PBEsol+D3 predicts that tetragonal NOClF<sub>4</sub> (space group I4cm) (at a pressure of 1 GPa) has a calculated E<sub>gap</sub> of 1.80 eV.

HISS gives monoclinic Y<sub>2</sub>Zn<sub>2</sub>Cu (space group C2/m) (cell parameters taken from La<sub>2</sub>Zn<sub>2</sub>Cu) a calculated E<sub>gap</sub> of 0.00 eV.

HSE06+D3 predicts that PbH3Br (space group Cmc21) (at 2.5 GPa) has a calculated E<sub>gap</sub> of 3.92 eV.

AM05 gives hexagonal Hf<sub>3</sub>C<sub>2</sub>Sb (space group P6<sub>3</sub>/mmc) ((0001) in-plane biaxial strain of -1.5%) a calculated E<sub>gap</sub> of 0.00 eV.

GW (G₀W₀@r2SCAN) predicts that tetragonal LiGaCl<sub>4</sub> (space group I-4) has a calculated E<sub>gap</sub> of 8.03 eV.

HSE06+D3 gives trigonal ordered GaTe<sub>0.5</sub>S<sub>0.5</sub> (space group P3m1) (P3m1 configuration, 33% heteroatomic pairs) a calculated E<sub>gap</sub> of 0.55 eV.

BEEF-vdW predicts that cubic BaMgYTaO<sub>6</sub> (space group F-43m) (cell parameters taken from BaMgLaTaO<sub>6</sub>) has a calculated E<sub>gap</sub> of 2.98 eV.

HSE predicts that tetragonal K<sub>2</sub>SnBr<sub>6</sub> (space group I4/m) has a calculated E<sub>gap</sub> of 2.89 eV.

PBEsol+DMFT gives Mg2Hg2Zn3CuS8 (space group Pm) a calculated E<sub>gap</sub> of 0.00 eV.

rSCAN predicts that BeAg2GeTe3S (space group P1, triclinic) (in the unit cell of BeAg2SnTe3S) has a calculated E<sub>gap</sub> of 0.70 eV.

DD-RSH-CAM+SOC predicts that rhombohedral Sr<sub>3</sub>Bi<sub>2</sub>S<sub>4</sub>Te<sub>2</sub> (space group R-3m) has a calculated E<sub>gap</sub> of 0.81 eV.

SOGGA predicts that rhombohedral In<sub>2</sub>B<sub>3</sub>NSb<sub>4</sub> (space group R3m) has a calculated E<sub>gap</sub> of 0.00 eV.

PBEsol+D3(BJ) predicts that orthorhombic SbAs (space group Pmma) (Pmma configuration, 33% heteroatomic pairs) has a calculated E<sub>gap</sub> of 0.00 eV. Experimentally, SbAs (R3m) has a band gap of 0 eV (metallic, no gap).

r²SCAN predicts that BaPt2P (space group I41/amd) (+1.5% biaxial strain in the (110) plane) has a calculated E<sub>gap</sub> of 0.00 eV.

MGGAC gives rhombohedral Al<sub>4</sub>Zr<sub>2</sub>C<sub>5</sub> (space group R-3m) a calculated E<sub>gap</sub> of 0.00 eV.

HSE03 predicts that In3AlP3As (space group Pm) (on the lattice of In3AlP3Sb) has a calculated E<sub>gap</sub> of 1.00 eV.